Formula & Symmetry & System & Functional & Remark & ω$_{max}$(Γ) [cm^-1] & expt. \\
\hline
In2Al2N3P & Cm & +1.5% uniaxial strain along [001], other dimensions held & DFT-r2SCAN & without LO-TO splitting & 676 & - \\
cubic CoMn$_2$Ge & F-43m & under +3% shear between [110] and [001] & MACE-MPA-0 (machine-learned potential) & without LO-TO splitting & 253 & - \\
hexagonal TiAs & P-6m2 & -3% biaxial strain parallel to (0001), zero out-of-plane strain & MACE-MPA-0 (machine-learned potential) & without LO-TO splitting & 272 & - \\
Zn5SSe2Te2 & R3m & - & PET-OMAD-S+D3(BJ) (machine-learned potential) & without LO-TO splitting & 325 & - \\
Li2BaO2 & P-3m1 & - & DFT-PBEsol & without LO-TO splitting & 557 & - \\
tetragonal Pd$_2$Zr$_2$Ca & I4/mmm & - & PET-OMAD-S (machine-learned potential) & without LO-TO splitting & 234 & - \\
Pt3Se4Te2 & P3m1 & - & rVV10 & without LO-TO splitting & 196 & - \\
monoclinic Os$_2$Ca$_2$Ge$_2$C & C2/m & under +2.4% shear between [010] and [001] & DFT-r2SCAN & without LO-TO splitting & 936 & - \\
rhombohedral Ca3SiO5 & R3m & -2.4% biaxial strain in the (10-10) plane & PET-OMAD-S+D3(BJ) (machine-learned potential) & without LO-TO splitting & 993 & - \\
L12 Cu$_3$Ag & Pm-3m & - & DFT (LDA) & without LO-TO splitting & 243 & - \\
tetragonal GeO$_2$ & - & - & SOGGA11 & without LO-TO splitting & 808 & highest zone-centre phonon = 873 cm⁻¹ (rutile-type, 300 K, micro-Raman spectroscopy) \\
tetragonal InAg$_2$BS$_4$ & I-4 & +3% biaxial strain parallel to (001), zero out-of-plane strain & r²SCAN+D3(BJ) & without LO-TO splitting & 566 & - \\